DFT results

SrAgScS3 (P21/m)
functional: DFT (r2SCAN)
electronic band gap at the r2SCAN level without SOC: 0.99 eV

tetragonal SrCoGe (P4/nmm, #129)
functional: r2SCAN+rVV10
(ρλ)_max (worst transport axis): 28.6 ×10⁻¹⁶ Ω m²

monoclinic HfZr2NiPd3As4 (Pm, #6)
functional: DFT (r2SCAN)
number of electrons in occupied 5d states per Hf atom: 3.0
Hf 5d-band center vs. EF (occupied states): -3.25 eV
number of electrons in occupied 4d states per Zr atom: 3.1
Zr 4d-band center vs. EF (occupied states): -2.99 eV
number of electrons in occupied 3d states per Ni atom: 8.9
Ni 3d-band center vs. EF (occupied states): -2.13 eV

orthorhombic Cr2SnPoO8 (Cmmm, #65)
functional: r2SCAN+U
average volume per atom: 11.4 Å3/atom

NaBaSc(BO3)2 (R-3)
functional: DFT (r2SCAN)
absolute value of the nuclear quadrupole coupling constant of barium: 56.6 MHz
Ba NQR frequency ν_NQR (highest line): 28.3 MHz

hexagonal SrIn2P2 (P6_3/mmc, #194)
functional: r2SCAN+rVV10
electron density-of-states effective mass: 0.11 m₀
electron effective density of states (Nc) at 300 K: 9.6e+17 cm⁻³
energy offset of the second conduction band from the first: 0.66 eV
effective mass of holes: 0.19 m₀
DOS effective mass m*_DOS (holes): 0.30 m₀
effective density of states in the valence band at 300 K: 4.1e+18 cm⁻³

tetragonal Sr4As2N (I4/mmm, #139)
functional: r2SCAN+rVV10
average atomic basin volume of strontium from Bader analysis: 20.1 Å3
average atomic basin volume of arsenic from Bader analysis: 48.1 Å3
average atomic basin volume of nitrogen from Bader analysis: 18.0 Å3

monoclinic SrGeTe3 (P2_1/c, #14)
functional: r2SCAN+rVV10
conduction-band effective mass: 0.55 m₀

trigonal RbNiCrF6 (P312, #149)
functional: r2SCAN+U shifted to the HSE06 gap
photon energy hν at the 1 per micron onset of direct absorption: 5.81 eV
theoretical absorption onset energy minus bandgap: 0.06 eV
photon energy hν at the 10 per micron onset of direct absorption: 8.38 eV
direct absorption coefficient at 589 nm: 0.00 per μm
photovoltaic efficiency limit of a 0.5 μm film from direct optical transitions: 0.0 %

triclinic CuPdCl4 (P-1, #2)
functional: r2SCAN+rVV10
average volume per atom: 22.1 Å3/atom

monoclinic Sr2NdPaS6 (P2_1/c, #14)
functional: r2SCAN+rVV10
formation energy per atom: -2.23 eV/atom

Na3LiNiTeO6 (C2)
functional: r2SCAN+U
conduction-band effective mass: 0.48 m₀

orthorhombic Ba3GeI2 (Fddd, #70)
functional: r2SCAN+rVV10
average volume per atom: 43.4 Å3/atom
expt.: volume 43.70 Å³/atom (diffraction)

orthorhombic Nb3RhN (Cmcm, #63)
functional: DFT (r2SCAN)
NN Nb–N separation: 2.14 Å
NN Nb–Rh separation: 2.70 Å

tetragonal BaSrCa2Rh (P4/mmm, #123)
functional: DFT (r2SCAN)
average atomic basin volume of barium from Bader analysis: 47.1 Å3
average atomic basin volume of strontium from Bader analysis: 27.9 Å3
average atomic basin volume of calcium from Bader analysis: 23.4 Å3
average atomic basin volume of rhodium from Bader analysis: 71.0 Å3

Pt6ZnBi (P4/mmm)
functional: DFT (r2SCAN)
absorptive part ε2 of the interband dielectric function averaged from 800 to 2500 nm: 35

scheelite-type LaAsO4
functional: DFT (r2SCAN)
linear pressure coefficient of Eg: 42.3 meV/GPa
theoretical band gap volume deformation potential: -5.79 eV
theoretical logarithmic volume derivative of the minimum direct bandgap: -5.79 eV
bulk modulus of elasticity: 137 GPa

triclinic C2H6BiN9OS (P-1, #2)
functional: r2SCAN+rVV10
electric field gradient Vzz at Bi: -12.3 ×10²¹ V/m²
asymmetry parameter η of the Bi EFG tensor: 0.65
absolute value of the nuclear quadrupole coupling constant of bismuth: 126 MHz
Bi NQR frequency ν_NQR (highest line): 20.2 MHz
electric field gradient Vzz at O: 16.4 ×10²¹ V/m²
asymmetry parameter η of the O EFG tensor: 0.17

rhombohedral CaPd(BO3)2 (R-3, #148)
functional: DFT (r2SCAN)
energy separation between the two highest valence bands: 0.11 eV

hexagonal SnAt2 (P6_3mc, #186)
functional: hybrid DFT (HSE06)
theoretical minimum direct band gap: 1.51 eV
theoretical E_gap with SO coupling: 0.85 eV
theoretical minimum vertical band gap in the presence of SOC: 0.85 eV

Zr3Fe20B6 (Fm-3m)
functional: DFT (r2SCAN)
average net Bader charge per Zr atom: 1.48 e
average net Bader charge per Fe atom: 0.07 e
average net Bader charge per B atom: -0.97 e

Y4Ru3 (I-43m)
functional: DFT (r2SCAN)
formation energy per atom: -0.33 eV/atom

orthorhombic Ba6Ag5Bi (Immm, #71)
functional: DFT (r2SCAN)
NN Ba–Ag separation: 3.51 Å
NN Ba–Bi separation: 3.59 Å

orthorhombic Ca2LaCu2Zn2Si4 (Immm, #71)
functional: DFT (r2SCAN)
number of electrons in occupied 3d states per Zn atom: 10
Zn 3d-band center vs. EF (occupied states): -7.69 eV
number of electrons in occupied 3p states per Si atom: 3.7
Si 3p-band center vs. EF (occupied states): -2.63 eV